triclinic Ag₂CdSnTe₃S [P1] by HSE06 → computed smallest direct band-gap energy Eg,dir 0.90 eV
tetragonal K₂CdZnF₆ [P4/mmm] by HSE06 → computed smallest direct band-gap energy Eg,dir 5.53 eV, computed band-gap energy (incl. SOC) 5.51 eV
c-BN by HSE06 → computed smallest direct band-gap energy Eg,dir 10.59 eV; vs measured: BN (hexagonal layered, P63/mmc): smallest direct gap 6.36 eV (film, 300 K, photocurrent excitation spectroscopy)
monoclinic Ca₂MoO₅ [C2] by HSE06 → computed smallest direct band-gap energy Eg,dir 4.49 eV